According to r2SCAN+rVV10, tetragonal V₂MnPd₉ in P4/mmm, no. 123 has a net magnetic moment μ of 0.6 μB/atom.
According to DD-RSH-CAM, C10H4N4S4 in P21/c (at 4 GPa) has a calculated lowest direct band-gap energy E_dir of 2.853 eV. Experimentally, C10H4N4S4 (P21/c) at ambient pressure has an optical gap of 2.61 eV (powder, diffuse reflectance).
At the SOGGA level, orthorhombic MnFe₆Ge₆ in Immm, no. 71 shows a net magnetic moment μ of 1.1 μB/atom.
According to PBEsol+DMFT, hexagonal Hf₂Ti₂Al₃ in P6/mmm, no. 191 (uniaxial [11̄00] strain of -1.5%) has a largest persistent d-electron local moment in the paramagnet of 0.189 Bohr magnetons, a maximum equal-time d-shell moment of 1.635 Bohr magnetons and a quasiparticle mass enhancement 1/Z of 1.146.
According to r2SCAN, tetragonal SrZrN₂ in I4̄2d, no. 122 has a density ρ of 4.803 g/cc, a mean nearest-neighbour distance of 2.208 angstrom, a unit-cell parameter a of 5.828 angstrom, a cell length c of 8.424 angstrom and a ⟨d⟩ from the Sr site to its 4 NNs of 2.591 angstrom.
At the r2SCAN+D3(BJ)-ATM level, monoclinic C₆N₁₂O₁₆ in P2₁/c, no. 14 shows an average volume per atom of 12 Å3/atom. Experimentally, C6N12O16 (P21/c) has a volume of 12.14 Å³/atom (298 K, diffraction).
At the PBEsol level, tetragonal Mg₂CuAlTe₄ in I4̄2m, no. 121 shows a m_e* of 0.14 m_0.
At the HSE06 level, orthorhombic Ru₂PtMn in Pmmm, no. 47 shows a calculated band gap of 0.0 eV.
At the PBEsol level, tetragonal MnAuZn₆ in P4/mmm, no. 123 (spins antiparallel between neighbouring (100) planes) shows a unit-cell parameter a of 3.844 angstrom, a cell length c of 7.544 angstrom, a density ρ of 9.598 g/cc and a mean nearest-neighbour distance of 2.645 angstrom.
According to HSE12s, tetragonal ZrVCu₂Sn₄ in P4mm, no. 99 has an average volume per atom of 19 Å3/atom.
At the PBEsol+D3(BJ) level, rhombohedral Ba₂AuN in R3̄m, no. 166 (remark: doubtful: it includes the strain energy of another functional's geometry) shows an enthalpy of formation of -0.5 eV per atom.
At the PBEsol level, Sc3CuAu in P2/m shows a bulk modulus K of 86 GPa.